DFT results

Task: estimate the r2SCAN result for a (101)-oriented surface of Ba2Ag3InSn4 (No. 115).
Answer: surface energy σ 0.68 J/m²

Task: estimate the HSE06 result for ordered Mg0.5Hg0.5Te (No. 122) (temperature: 300).
Answer: BTE-calculated κ_latt in the direction of easiest heat flow at room temperature (DFT-HSE06) 1.23 W/m·K, isotopically pure mean κ_L at room temperature (HSE06, BTE) 1.23 W/m·K, HSE06-BTE ratio of four-phonon to total scattering for heat-conducting modes at room temperature 24.0 %, HSE06 BTE mean free path Λ_50 at 50% thermal conductivity accumulation at room temperature 93.0 nm, κ_ph(300 K) along a from HSE06 Boltzmann transport calculations 1.23 W/m·K and HSE06-BTE κ_l ∥ b at room temperature 1.23 W/m·K

Task: estimate the r2SCAN result for HfZr2N4 (Pnma).
Answer: density 8.05 g/cc and E_coh per atom 7.11 eV atom⁻¹

Task: estimate the an independent-particle absorption spectrum (r2SCAN, shifted to HSE06's gap) result for alpha-Ga2O3 (No. 167).
Answer: theoretical absorption onset offset E_onset − E_g 0.25 eV, optical anisotropy Δn (589 nm) 0.028 and index of refraction at 589 nm 1.94
In experiments on Ga2O3 (R-3c), the refractive index is 2.01 (film, 269 nm, at 633 nm, spectroscopic ellipsometry).